Compound	Symmetry	Case	measured	Method	Remark	Result
InGa<sub>5</sub>As<sub>6</sub>	P31m	uniaxial [11-20] strain of -3%	-	GFN1-xTB (tight binding)	-	energy difference ΔE with respect to the unstrained lattice 5.447 meV/atom; axial stress under uniaxial loading (tensile positive) -2.405 GPa
Ni<sub>5</sub>ZnAl<sub>2</sub>	Cmmm	-	-	r2SCAN	-	DOS within ~0.2 eV of E<sub>F</sub> 0.309 states/eV per atom
Ga<sub>5</sub>AlSb<sub>5</sub>As	P3m1	-	-	r2SCAN	-	E<sub>f</sub> -0.26 eV per atom
BaCa3Se4	P63/mmc	-	-	MACE-MPA-0 (machine-learned potential)	-	Hill-averaged shear modulus G<sub>H</sub> 28.19 GPa; E<sub>VRH</sub> 70.10 GPa; elastic stiffness c11 80.05 GPa; elastic stiffness c12 28.03 GPa; elastic stiffness c13 27.79 GPa; elastic stiffness c33 82.73 GPa
ZnIn<sub>2</sub>GeO<sub>6</sub>	R-3	-	-	PET-OMat-S+D3(BJ) (machine-learned potential)	without LO-TO splitting	highest-frequency Γ mode without LO–TO splitting 653 cm-1
SnSe	Fmm2	under 4 GPa pressure	-	HSE06	-	DOS within ~0.2 eV of E<sub>F</sub> 0.083 states/eV per atom
Cs2SrF4	I4/mmm	-0.5% biaxial strain in the (001) plane	-	PBEsol+D3(BJ)	-	energy difference ΔE with respect to the unstrained lattice 0.326 meV/atom; mean biaxial stress (tension positive) -0.496 GPa
Sr<sub>3</sub>Sb<sub>2</sub>O<sub>8</sub>	R-3m	-	-	HSE06	-	calculated energy gap 4.48 eV
Ba<sub>2</sub>SrZr<sub>3</sub>O<sub>9</sub>	P6<sub>3</sub>/mmc	-	-	HSE06	-	maximum zone-centre vibrational frequency of the computational cell 849.9 cm-1
Ba<sub>2</sub>Au	P-3m1	-	-	SOGGA	-	lowest Γ-point phonon frequency excluding acoustic modes (imaginary reported as negative) 61.96 cm-1
La<sub>4</sub>N<sub>2</sub>Te<sub>3</sub>	C2/c	-	-	PBEsol	-	E<sub>f</sub> -1.64 eV per atom
Mg5Pd	P4/mmm	-	-	EAM (force field)	doubtful: it relaxed to a cell whose proportions differ from the given one's by over 8%	mean atomic volume 21.2 Å³/atom
Ti<sub>2</sub>CuIn	P4/mmm	constrained to the Ti<sub>2</sub>PdIn lattice	-	HISS	doubtful	maximum local spin moment 0.998 Bohr magnetons
Fr2LuAgI6	Fm-3m	-	-	PET-MAD-S 1.6 (machine-learned potential)	-	bulk modulus B 18 GPa
MgZn<sub>2</sub>In<sub>2</sub>O<sub>6</sub>	R3m	+2% biaxial strain in (11-20), no Poisson relaxation	-	PBEsol	without LO-TO splitting	highest-frequency Γ mode without LO–TO splitting 665 cm-1
KAgZn3S3O	Cm	-	-	HSE06	-	calculated energy gap 1.49 eV
TaVIn	Imma	-	-	HSE06	-	E<sub>f</sub> 0.20 eV per atom
Cd<sub>2</sub>Pb<sub>2</sub>SSe<sub>3</sub>	P3m1	-	-	HSE12	-	calculated lowest direct bandgap 2.263 eV; hole effective mass (harmonic mean over directions) 0.700 m₀
Rb<sub>2</sub>Zn<sub>2</sub>OSe<sub>2</sub>	C2/m	-	-	r2SCAN+D3(BJ)	-	mean atomic volume 23.4 Å³/atom
LaNiCuSi<sub>2</sub>	I-4m2	constrained to the ZrNiCuSi<sub>2</sub> lattice	-	r2SCAN	-	electrical resistivity at 300 K 22.3 μΩ·cm
Pd<sub>3</sub>TeS<sub>3</sub>Se<sub>2</sub>	P3m1	-	-	r2SCAN+D3(BJ)	without LO-TO splitting	highest-frequency Γ mode without LO–TO splitting 282 cm-1
M'-YTaO<sub>4</sub>	-	ε<sub>biax</sub> = -1% in the (010) plane	unstrained YTaO4 (P2/c): volume = 12.21 Å³/atom (diffraction)	CHGNet 0.3.0 (machine-learned potential)	-	mean atomic volume 12.6 Å³/atom
NaAg2Cl3	I4/mmm	-	-	PET-OMat-S (machine-learned potential)	-	mean atomic volume 22.3 Å³/atom
W3Ni2	C2/m	-	-	rev-vdW-DF2	doubtful: it includes the strain energy of another functional's geometry	E<sub>f</sub> 0.03 eV per atom
TiZn<sub>5</sub>Sb	P4/mmm	-	-	PBEsol	-	DOS within ~0.2 eV of E<sub>F</sub> 0.545 states/eV per atom; Hill-averaged shear modulus G<sub>H</sub> 42.53 GPa; E<sub>VRH</sub> 109.8 GPa; elastic stiffness c11 120.5 GPa; elastic stiffness c12 73.03 GPa; elastic stiffness c13 64.00 GPa
In<sub>7</sub>As<sub>2</sub>Sb<sub>5</sub>	R3m	uniaxial [11-20] strain of +1.5%	-	revPBE0	-	mean atomic volume 33.9 Å³/atom
Ti<sub>2</sub>VB<sub>6</sub>	P6/mmm	-	-	MACE-MPA-0 (machine-learned potential)	-	mean atomic volume 8.3 Å³/atom
KNaS	P6<sub>3</sub>/mmc	-	-	HSE06	-	mean atomic volume 25.9 Å³/atom
wolframite-type MgMoO<sub>4</sub>	P2/c	-	-	r2SCAN	-	lattice parameter a 4.690 Å; b 5.700 Å; unit cell dimension c 4.885 Å; mass density 4.686 g/cm³; average nearest-neighbor distance ⟨d<sub>NN</sub>⟩ 1.855 Å; cell angle beta (conventional cell) 90.03 °
Cd<sub>4</sub>ZnGa	P4/mmm	-	-	rev-vdW-DF2	-	DOS within ~0.2 eV of E<sub>F</sub> 0.326 states/eV per atom
PdNiGa2	P4/mmm	-	-	PBEsol	-	mean atomic volume 13.1 Å³/atom
half-Heusler TaRhSn	-	-	-	B1WC	-	calculated lowest direct bandgap 2.225 eV